First-principles data

Li1 Na1 Se4 Sn1 Zn1 (Pc), lattice fixed to that of NaLiZnGeSe4 / PBEsol / computed direct band gap: 1.505 eV
Al1 Cu2 Ga1 Te4 (I-42m) / HISS+SOC / computed direct band gap: 1.192 eV [measured: Al1 Cu2 Ga1 Te4 (alloy, I-42d): band gap 1.45 eV (nanostructure)]
Al3NAs2 (I-4m2) / revM11 / computed direct band gap: 5.679 eV
Bi2 Ge1 Te4 (R-3m) / HSE06 / computed direct band gap: 1.057 eV [measured: band gap 0.2 eV (0 K)]
SnSe2O6 (P21/c), +2.4% biaxial strain in the (100) plane / HSE06 / computed direct band gap: 5.161 eV / energy difference ΔE with respect to the unstrained lattice: 2.174 meV/atom / direction-averaged in-plane stress σip (positive for tension): 0.927 GPa
InAlP2 (P-4m2), +3% biaxial strain in the (100) plane, other dimensions held / r2SCANh / computed direct band gap: 2.014 eV [measured: Al0.5In0.5P (alloy, F-43m): smallest direct gap 2.61 eV (film, 6e+17 carriers per cm³, p-type cladding layer in laser structure, photoreflectance)]
AgInS2 (P-4m2) / HSE06 / computed direct band gap: 1.374 eV [measured: AgInS2 (chalcopyrite, I-42d): band gap 1.87 eV (300 K)]
AlBP2 (R3m), +1% uniaxial strain along [0001] / r2SCANh / computed direct band gap: 2.476 eV / energy difference ΔE with respect to the unstrained lattice: 1.349 meV/atom / σ (uniaxial, tension positive): 2.741 GPa
Zn3SSe2 (I-4m2) / r2SCAN0 / computed direct band gap: 3.634 eV
Ba1 Hf2 O6 Sr1 (R3), [0001], [11-20] shear strain component = +0.75% / HSE06 / computed direct band gap: 6.133 eV
ZrO2 (P42/nmc), -2% biaxial strain in the (100) plane / evGW0@PBEsol / computed direct band gap: 5.930 eV [measured: ZrO2 (tetragonal, P42/nmc): smallest direct gap 5.87 eV (film, nanostructure, 5 nm layers in Al2O3 nanolaminate, Al2O3 absorption subtracted, optical transmission and reflection)]
Ag2 Cl6 Na1 Y1 (R-3) / LDA / computed direct band gap: 2.958 eV